monoclinic AlPbF₅ (No. 12) by r2SCAN+rVV10 -> mean atomic volume 12.1 Å³/atom
orthorhombic CsK₃O₅N₂ (No. 71) by DFT-r2SCAN (remark: the magnetic order is undecided) -> maximum on-site magnetic moment 0.08 μB, volume magnetization μ0M 0.01 T, modulus of the electron spin polarization P(EF) 21 %, lowest energy among non-FM spin configurations, referenced to FM 2 meV per magnetic atom
CsPS3 (C2221) by r2SCAN+rVV10 -> ρ 3.03 g cm⁻³, ΔE vs. competing phases 19 meV/atom, cohesive energy 3.54 eV atom⁻¹
monoclinic TaYSr₂O₆ (No. 14) by DFT-PBEsol -> calculated band gap 3.90 eV [lab value: optical gap = 4.7 eV (at room temperature, from the onset of optical absorption)]
YNiPt4 (R3m) by DFT-r2SCAN -> total magnetic moment per atom 0.00 μ_B/atom
cubic SnRuMg₂ (No. 216) by DFT-r2SCAN -> ρ 6.41 g cm⁻³, ΔE vs. competing phases 160 meV/atom, cohesive energy 3.29 eV atom⁻¹, electronic density of states at the Fermi level N(EF) 0.60 per eV per atom
orthorhombic RuFeLiO₄ (No. 74) by r2SCAN+U -> mean atomic volume 10.4 Å³/atom
orthorhombic AgLaBaS₃ (No. 63) by DFT-r2SCAN -> ρ 5.03 g cm⁻³, ΔE vs. competing phases -18 meV/atom, cohesive energy 4.88 eV atom⁻¹
monoclinic ZnFe₂As₂O₁₀H₂ (No. 14) by r2SCAN+U -> ΔEf -1.52 eV atom⁻¹
NaRuIrO6 (P312) by DFT-r2SCAN -> mean atomic volume 12.8 Å³/atom
NaBa2IO6 (Fm-3m) by AFQMC on the volume (with the RPA's size correction and r2SCAN's curve) -> auxiliary-field QMC bulk modulus B 95 GPa, AFQMC equilibrium volume 14.32 Å³/atom
trigonal ordered Rb₀.₅Li₁.₅S (No. 164) by r2SCAN+rVV10 -> ρ 2.48 g cm⁻³, ΔE vs. competing phases 44 meV/atom, cohesive energy 3.39 eV atom⁻¹
SmSI (P21/c) by DFT-PBE (remark: 4f moments left out) -> total magnetic moment per atom 0.00 μ_B/atom
rhombohedral Mn₂LiAsO₆ (No. 146) by r2SCAN+U -> calculated lowest direct bandgap 1.91 eV
rhombohedral NiCo₃Mn₂Si₂ (No. 160) by DFT-r2SCAN -> total magnetic moment per atom 1.38 μ_B/atom
tetragonal TaAgRb₂S₄ (No. 82) by HSEsol -> calculated lowest direct bandgap 2.47 eV, calculated fundamental gap including spin–orbit effects 2.44 eV, ρ 4.18 g cm⁻³, ΔE vs. competing phases 77 meV/atom